* Ac2MgSiN4 [Pnma]: HSE06 theoretical minimum direct energy gap 1.93 eV, theoretical band gap with SOC 1.72 eV
* YCu2ScTe4 [P2/m]: HSEsol net spin moment 0.00 μ_B/atom
* NaTi2TaC2O2 [R-3m]: r²SCAN formation enthalpy -1.83 eV atom⁻¹
* Co2NbAl [P6_3/mmc], (11-23) slab: r²SCAN WF 4.10 eV
* Sr2RuO4 (SRO214) [Pbam]: r²SCAN shear modulus μ 57 GPa, elastic modulus 148 GPa [expt.: Sr2RuO4 (I4/mmm): shear modulus = 66.79 GPa (single crystal, 295 K)]
* Na3TlCl4 [Pm-3m]: HSE06 theoretical minimum direct energy gap 2.97 eV, theoretical band gap with SOC 2.20 eV
* ordered Mg0.8Cd0.2S [I-4]: HSE06 theoretical minimum direct energy gap 4.01 eV
* Ti5Ni2Cd2 [I4/mmm]: r²SCAN theoretical energy gap 0.00 eV
* DyPdIn [P-62m]: r²SCAN formation enthalpy -0.92 eV atom⁻¹
* YMgInS4 [P4_122]: r2SCAN+rVV10 net spin moment 0.00 μ_B/atom
* ZnZrO3 [R-3], (0001) surface: r²SCAN ionization energy 6.72 eV
* ordered Mg0.8Cd0.2O [C2/m]: HSE06 theoretical minimum direct energy gap 4.88 eV, theoretical band gap with SOC 4.43 eV
* LiBa24Sb6I29 [P1]: HSEsol theoretical band gap with SOC 0.51 eV, calculated density 4.33 g/cm^3, energy relative to competing phases 40 meV/atom
* AgCdBeAlS4 [I-4], substitutional Pd on the Ag site: the study of a defect (r2SCAN+rVV10, along one configuration coordinate) HR factor of the defect 21.6, RT width of the acceptor PL band 0.42 eV
* BaIr2P2 [P3221]: r2SCAN+rVV10 shear modulus μ 59 GPa, elastic modulus 155 GPa
* ordered ScHf0.5Ti0.5Os2 [I4/mmm]: r²SCAN net spin moment 0.00 μ_B/atom
* AcTh2Ru3 [Pmmn]: r²SCAN theoretical energy gap 0.00 eV
* AgInGeS4 [I-4], (001) slab: r²SCAN surface energy σ 0.29 J/m2
* Bi2In3O4F7 [P2/c]: r2SCAN+rVV10 shear modulus μ 37 GPa, elastic modulus 99 GPa
* CrSi63 [P-43m]: r²SCAN formation enthalpy 0.04 eV atom⁻¹
* AgOsO3 [F-43m]: r²SCAN energy by which FM order is favored over the best competing order -114 meV per magnetic atom
* KNbTeO6 [Ima2], (011) surface: r²SCAN surface energy σ 0.92 J/m2
* Hg2Sb2O7 (mercury pyroantimonate) [Fd-3m]: r²SCAN cell volume per atom 12.8 Å³/atom
* Sr4MgTe5 [R-3m]: r2SCAN+rVV10 hydrogenic donor binding energy 47.5 meV, donor Bohr radius 12.0 Å, ε_static (point-charge screening) 12.5